First-principles data

At the HSE06 level, BaAg$_2$F$_8$ [I422] shows a computed band gap of 3.76 eV.
At the r2SCAN level, Rb$_2$CaH$_4$ [I4/mmm] (gap: HSE06, wavelength: 589, thickness: 500) shows a computed Kane energy at the minimum direct band gap of 1.86 eV.
At the PBE level, Li$_3$CeAl$_6$ [P6/mmm] shows a largest atomic magnetic moment of 0.76 μB, a μ_0M_s of 0.00 T, a magnitude of the spin polarisation P at the Fermi energy of 0.0 % and a min(E$_{non}$-FM) − E$_{FM}$ of -1 meV per magnetic atom.
At the r²SCAN+rVV10 level, CsCu(OH)$_3$ [Cmcm] shows a net magnetization of 0.00 μB/atom.
According to PBE, Y$_4$Mn$_3$I [I4/mmm] has a V/N of 23.9 A^3/atom.
According to PBE, Ru$_2$HfSi [Fm$\bar{3}$m] has a net magnetization of 0.00 μB/atom.
At the r2SCAN level, antimony telluride iodide [Pnma] shows a V/N of 37.7 A^3/atom. Experimentally, SbTeI (C2/m) has a volume of 34.63 Å³/atom (diffraction).
According to r²SCAN+U, Fe$_4$O$_5$F [P1] has a net magnetization of 0.10 μB/atom.
At the r2SCAN level, LiZnGaO3 [P21/c] shows a ΔE$_f$ of -1.98 eV/atom.
At the HSE06 level, K2CdGeO4 [I-4] shows a computed direct band gap of 4.04 eV.
At the a learned potential, on a structure that the potential relaxed and DFT didn't level, Na7Ge3SbO12 [P2] shows a volume of the MLFF-optimized structure without DFT optimization of 10.80 A^3/atom, an energy of formation ΔE$_f$ from a machine-learned interatomic potential at the geometry optimized with that potential rather than DFT of -1.948 eV/atom and a ΔE$_{MLIP}$ vs. competing phases (MLIP-relaxed, not DFT-relaxed) of 84 meV atom⁻¹.
According to rev-vdW-DF2, yttrium oxide bromide [Pmmn] has a ρ$_{calc}$ of 4.30 g cm⁻³ and a formation energy with respect to competing phases of 71 meV atom⁻¹.
At the DD-r²SCANH with spin-orbit coupling level, HfB$_2$O$_5$ [Pnnm] shows a computed band gap of 6.85 eV.
According to r²SCAN+U, Rb2MnPdF6 [P4/mmm] has a largest atomic magnetic moment of 4.13 μB, a μ_0M_s of 0.00 T and a min(E$_{non}$-FM) − E$_{FM}$ of -207 meV per magnetic atom.
At the optB86b-vdW level, Pa2Ti [R-3m] shows a computed band gap of 0.00 eV.
According to HSE06, Na$_2$PoI$_6$ [P$\bar{3}$1m] has a computed direct band gap of 2.55 eV.
At the r2SCAN level, Li$_4$Sr$_3$Ge$_2$N$_6$ [C2/m] shows a net magnetization of 0.00 μB/atom.
According to HSE06, rubidium orthovanadate [I$\bar{4}$2m] has a computed direct band gap of 5.19 eV.
At the r2SCAN level, LiPaO$_3$ [Pnma] shows a computed band gap of 3.13 eV.
At the r2SCAN level, FrRbHfF$_6$ [P6$_3$mc] shows a ΔE$_f$ of -3.67 eV/atom.
According to PBEsol, Li2NbO2F [P63/mmc] has a computed band gap of 1.89 eV.
According to r²SCAN+U, LiCoVSiO$_6$ [C2] (remark: the magnetic order is undecided) has a largest atomic magnetic moment of 2.61 μB, a μ_0M_s of 0.31 T and a min(E$_{non}$-FM) − E$_{FM}$ of 0.0 meV per magnetic atom.
According to r²SCAN+U, Cs$_3$Cr$_2$F$_{12}$ [Cm] has a ΔE$_f$ of -2.80 eV/atom.
According to PBE, thallium gallium ditelluride [I4/mcm] has a ρ$_{calc}$ of 6.79 g cm⁻³, a formation energy with respect to competing phases of -55 meV atom⁻¹ and an E$_{coh}$ of 2.73 eV/atom.
According to HSE06, CdSnF6 [R-3] has a computed direct band gap of 6.19 eV and a ρ$_{calc}$ of 4.22 g cm⁻³.
According to r2SCAN, caesium hexafluorohafnate [C2/c] has a V/N of 17.7 A^3/atom. In the lab, Cs2HfF6 (P-3m1) shows a volume of 19.65 Å³/atom (diffraction).
According to PBE, YNi$_5$ [P6/mmm] has a computed band gap of 0.00 eV. In the lab, it shows a band gap of 0 eV (Haucke compound, a metal, no gap).
At the r²SCAN+rVV10 level, Rb3Mn2Cl7 [I4/mmm] shows a largest atomic magnetic moment of 4.37 μB, a μ_0M_s of 0.00 T and a min(E$_{non}$-FM) − E$_{FM}$ of -63 meV per magnetic atom. Experimentally, it has an ordered moment of 4.2 μB (Sr3Ti2O7 type, for Mn, along c, grown from the melt, neutron diffraction).
According to r2SCAN, AgRhF6 [P-1] has a ρ$_{calc}$ of 5.01 g cm⁻³, a formation energy with respect to competing phases of -63 meV atom⁻¹ and an E$_{coh}$ of 3.29 eV/atom.
At the GW (G0W0@r²SCAN) level, phosphoryl nitride [I$\bar{4}$m2] (start: r²SCAN) shows a computed band gap of 7.84 eV.
At the r²SCAN+rVV10 level, NH$_4$FeCl$_4$ [I4$_1$/a] shows a ΔE$_f$ of -0.90 eV/atom.
At the r2SCAN level, Hf6CoSb2 [P-62m] shows a ρ$_{calc}$ of 12.42 g cm⁻³, a formation energy with respect to competing phases of -57 meV atom⁻¹, an E$_{coh}$ of 5.84 eV/atom and a density of states at the Fermi level of 0.54 per eV per atom.